Cs5CaNi4F15 (P63/mmc): calculated and measured properties

### Volume
| source | value | notes |
|---|---|---|
| r²SCAN+U | 16.96 Å³/atom | calculated |
| experiment | 17.04 Å³/atom | 300 K, diffraction |